Simulation summary

| Crystal | Symmetry | System | lab value | Method | Remark | Result |
|---|---|---|---|---|---|---|
| K3VO8 | I-42m | W substituting for V, 1 in 4 | - | DD-PBE0 | doubtful | theoretical largest Eg near the Fermi energy 3.335 eV |
| titanium trisulfide | P2_1/m, no. 11 | Ir incorporated on the Ti sublattice (Ir_Ti), 1 in 8 | undoped TiS3 (P21/m): band gap 0.9 eV (77 K, photocurrent spectroscopy) | DD-r²SCANH | - | theoretical largest Eg near the Fermi energy 0.639 eV; theoretical energy gap between occupied and unoccupied states 0.480 eV; total spin magnetic moment of the cell 1 Bohr magnetons; largest on-site spin moment 0.312 Bohr magnetons |
| RbH3O2 | Cc, no. 9 | P incorporated on the O sublattice (P_O) (3-fold site), 1 in 12 | - | HSEsol | - | theoretical largest Eg near the Fermi energy 2.316 eV; theoretical energy gap between occupied and unoccupied states 1.535 eV; total spin magnetic moment of the cell 1 Bohr magnetons; largest on-site spin moment 0.360 Bohr magnetons |
| Mg5ZnO6 | P-3m1, no. 164 | Hg incorporated on the Zn sublattice (Hg_Zn), 1 in 4 | - | GGA-PBEsol | - | theoretical largest Eg near the Fermi energy 2.296 eV; theoretical energy gap between occupied and unoccupied states 2.296 eV |
| In2Ga3Al2N7 | Cm, no. 8 | neutral vacant N site (Va_N) (next to 3 Ga and 1 In), 42-atom cell | - | r2SCAN meta-GGA | - | theoretical largest Eg near the Fermi energy 2.098 eV; theoretical energy gap between occupied and unoccupied states 0.000 eV |
| ScGe2TaO8 | I-4m2, no. 119 | - | - | DD-PBE0 | - | theoretical largest Eg near the Fermi energy 6.168 eV; theoretical energy gap between occupied and unoccupied states 6.168 eV |
| Rb2Cu2STe | Amm2, no. 38 | - | - | HSE06 hybrid DFT | - | theoretical largest Eg near the Fermi energy 2.449 eV; theoretical energy gap between occupied and unoccupied states 2.449 eV |
| Li2BaGeO4 | I-42m | Ga substituting for Ge, 25% Ga | - | LMBJ | - | theoretical largest Eg near the Fermi energy 5.501 eV; theoretical energy gap between occupied and unoccupied states 0.000 eV |
| Sn2SSe3 | Pmn2_1, no. 31 | neutral Se-on-S antisite (Se_S), 24-atom cell | - | vdW-DF2 | - | theoretical largest Eg near the Fermi energy 0.267 eV; theoretical energy gap between occupied and unoccupied states 0.267 eV |
| BeZnTe2 | P3m1 | neutral Te interstitial, 36-atom cell | - | r2SCAN meta-GGA | - | theoretical largest Eg near the Fermi energy 1.774 eV; theoretical energy gap between occupied and unoccupied states 1.774 eV |
| ReSSe | I-4m2, no. 119 | Br incorporated on the S sublattice (Br_S), 1 in 8 | undoped ReSSe (alloy, P-1): optical gap 1.39 eV (exciton peak in optical absorption) | HSE06 hybrid DFT | doubtful | theoretical largest Eg near the Fermi energy 0.544 eV |
| CaTl2Br4 | P-1, no. 2 | - | - | DFT-LDA | - | theoretical largest Eg near the Fermi energy 3.029 eV; theoretical energy gap between occupied and unoccupied states 3.029 eV |
| K3Nb2BiO9 | P-3m1, no. 164 | Cl incorporated on the O sublattice (Cl_O) (next to 2 Nb), 1 in 18 | - | TASK | - | theoretical largest Eg near the Fermi energy 1.168 eV |
| Ti2Si5C7 | R3m, no. 160 | P incorporated on the Si sublattice (P_Si) (site 2 of 5), 5% P | - | HSE06 hybrid DFT | doubtful: the k-mesh, or the interpolation on it, may be too coarse | theoretical largest Eg near the Fermi energy 1.560 eV |
| Na3Mn2SbO6 | C2/m | Pb substituting for Mn, 1 in 6 | - | HSEsol | - | theoretical largest Eg near the Fermi energy 2.832 eV; theoretical energy gap between occupied and unoccupied states 2.832 eV; total spin magnetic moment of the cell 5 Bohr magnetons; largest on-site spin moment 4.446 Bohr magnetons |
| ScPS4 | - | sheet | - | HSE06 hybrid DFT | - | theoretical largest Eg near the Fermi energy 3.031 eV; theoretical energy gap between occupied and unoccupied states 3.031 eV |